{"compound": "ZnPbSeTe", "space_group": "No. 156", "method": "RPBE", "average volume per atom [Å³/atom]": 35.9}
{"compound": "FeCo", "space_group": "No. 74", "method": "MACE-MPA-0 (machine-learned potential)", "formation energy per atom [eV per atom]": 0.05}
{"compound": "PtZrS4", "space_group": "No. 10", "system": "uniaxially strained by +3% along [001]", "method": "PBE+D3(BJ)", "strain energy [meV/atom]": 4.411, "applied uniaxial stress (σ > 0 for tension) [GPa]": 2.349}
{"compound": "VTa2ZrN4", "space_group": "No. 65", "system": "at p = 3 GPa", "method": "PBE", "mean density of states in a window of roughly ±0.2 eV centred on EF [states/eV per atom]": 0.455, "spin polarization ratio near the Fermi energy [%]": 4.29, "highest spin moment of any atom [Bohr magnetons]": 0.298}
{"compound": "Cu2VTi", "space_group": "No. 25", "method": "AM05+SOC", "mean density of states in a window of roughly ±0.2 eV centred on EF [states/eV per atom]": 0.794, "mean carrier speed at the Fermi energy [10⁵ m/s]": 3.270}
{"compound": "NiSi", "space_group": "No. 194", "system": "starting from the wurtzite structure", "observed": "NiSi (Pnma): volume = 12.09 Å³/atom (diffraction)", "method": "BLYP", "average volume per atom [Å³/atom]": 16.2}
{"compound": "Ag3In4Bi", "space_group": "Pm", "method": "PBEsol", "computed Eg [eV]": 0.00}
{"compound": "L12 Ni3Mn", "space_group": "No. 221", "observed": "volume = 11.60 Å³/atom (diffraction)", "method": "PBEsol", "average volume per atom [Å³/atom]": 10.8}
{"compound": "ZrLi8O6", "space_group": "No. 148", "method": "WC", "computed Eg (direct) [eV]": 5.198}
{"compound": "Ni2PtMn", "space_group": "No. 47", "method": "PBE", "average volume per atom [Å³/atom]": 12.9}
{"compound": "AlYSc2O6", "space_group": "No. 146", "method": "PBE", "formation energy per atom [eV per atom]": -3.33}
{"compound": "Pb5SSe4", "space_group": "No. 160", "method": "LDA", "electron effective mass m* [m0]": 0.33}
{"compound": "SnTi2SrO6", "space_group": "No. 155", "method": "PBE", "average volume per atom [Å³/atom]": 12.2}
{"compound": "ZnCdAsF", "space_group": "No. 187", "system": "at p = 6 GPa", "method": "PBE", "average volume per atom [Å³/atom]": 20.1}
{"compound": "pyrochlore Lu2Ti2O7", "space_group": "Fd-3m", "method": "r2SCAN", "computed Eg (direct) [eV]": 3.134}
{"compound": "Co4MoTi", "space_group": "No. 216", "method": "PET-OMat-S (machine-learned potential)", "longitudinal wave speed cL in a polycrystal [km s⁻¹]": 6.238, "vt (polycrystal) [km s⁻¹]": 3.506, "Debye temperature (elastic) [K]": 506.4}
{"compound": "AlGa5Sb6", "space_group": "No. 21", "method": "PET-MAD-S 1.6 (machine-learned potential)", "formation energy per atom [eV per atom]": -0.24}
{"compound": "SrSc2TiO6", "space_group": "R3", "method": "rigid-ion Morse (force field)", "min. optical phonon freq. at Γ (imag. as negative) [1/cm]": 134.4}
{"compound": "Tl3NbS2Se2", "space_group": "Fmm2", "system": "-3.6% biaxial strain in the (001) plane", "method": "PBEsol", "longest center-to-vertex distance in the Tl coordination polyhedron [Å]": 4.061, "lattice strain Δd/d0 of the (001) planes [%]": 2.400}
{"compound": "BaAg2S2", "space_group": "P-3m1", "observed": "volume = 23.97 Å³/atom (diffraction)", "method": "r2SCAN", "average volume per atom [Å³/atom]": 24.3}
{"compound": "Ge5Si", "space_group": "P3m1", "method": "PBE", "remark": "doubtful: the gap is so narrow that the bands may be crossed or inverted", "computed Eg [eV]": 0.07}
{"compound": "Hf3NbN4", "space_group": "R-3m", "method": "PET-OMAD-S (machine-learned potential)", "average volume per atom [Å³/atom]": 11.2}
{"compound": "ScCu2GaO4", "space_group": "P-3m1", "method": "PBE", "min. optical phonon freq. at Γ (imag. as negative) [1/cm]": 52.38}
{"compound": "PbZnTiO4", "space_group": "I4mm", "method": "rev-vdW-DF2", "formation energy per atom [eV per atom]": -1.79}